Calculated properties

Calculations on Ca1 O5 Si1 Ti1 (space group C2/c) with DFT-r2SCAN yield a volume of 11.5 Å³ per atom. Experiment gives Ca1 O5 Si1 Ti1 (C2/c) a volume of 11.43 Å³/atom (diffraction).

Calculations on the Co7 Mn1 (111) surface (space group Fm-3m) with DFT-r2SCAN (remark: on the MnCo3 side of (111), C next to Co, O to Co and Mn) yield an energy of CO2's fragments side by side in r2SCAN of -1.31 eV.

Calculations on γ-Ti$_3$O$_5$ (space group C2/c) with r²SCAN+U yield a shear modulus of 87 GPa and a Young's modulus of 227 GPa.

With DFT-r2SCAN, we obtain for Ca7 O48 Pt24 Sb1 (space group Cmmm) (no spin) an energy of formation of -1.17 eV per atom.

With r²SCAN+rVV10, we obtain for tetragonal TmAgTe2 a volume of 28.4 Å³ per atom.

With DFT-r2SCAN, we obtain for Ga1 Pt8 (space group I4/mmm) a volume of 15.1 Å³ per atom.

With r²SCAN+rVV10, we obtain for the (10-1) surface of Sc5Te6 (space group C2/m) a surface energy of 0.51 J/m².

With the study of a defect (r²SCAN, against HSE06's band edges), we obtain for a $\mathrm{Li_{Be}}$ center in Be2 Se3 Zn1 (space group Cc) a defect's formation energy in mid-gap, under the growth that favours it of -0.24 eV.

Calculations on Cd7 Cu16 O32 Pd1 (space group I-4) with r²SCANh yield a calculated band gap of 0.54 eV.

Calculations on the (01-15) surface of Nd2Ga2Sb (space group R-3m) with DFT-r2SCAN yield a surface energy of 0.83 J/m².

Calculations on Ag2SnSe2S (space group Cmc21) with HSE06 with spin-orbit coupling where it matters, averaged at 300 K, over all directions yield a mean hole mass in HSE06 of 1.47 mₑ.

Calculations on the O4 Ti1 V2 (100) surface (space group Fd-3m) with r²SCAN+rVV10 yield a surface energy of 1.91 J/m².

With r²SCAN+D4, we obtain for the Cl2 S2 V1 (011) surface (space group P-1) a surface energy of 0.18 J/m².

With optB86b-vdW, we obtain for S3 Sb4 Te3 (space group Cm) a calculated band gap of 0.19 eV.

With DFT-r2SCAN, we obtain for the As2 Sc7 Te2 (031) surface (space group Imm2) a surface energy of 0.96 J/m².

Calculations on Ge2 Te2 Zr5 (space group Cmce) with DFT-r2SCAN yield a density of 7.38 g/cm³, an energy above competing phases of 31 meV/atom, a cohesive energy of 5.46 eV/atom and a states at Fermi level of 0.39 per eV per atom.